Simulation summary

Compound, Symmetry, Method, Result, lab value
manganese boride (MnB2), P6/mmm, DFT-HSE06, D(E) averaged from about 0.4 eV below to about 0.4 eV above E_F 0.064 states/eV per atom; largest on-site spin moment 3.257 μB, "ordered moment = 2.6 μB (powder, for Mn, neutron diffraction)"
Pd5In intermetallic, R32, DFT-PBEsol, D(E) averaged from about 0.4 eV below to about 0.4 eV above E_F 1.008 states/eV per atom, -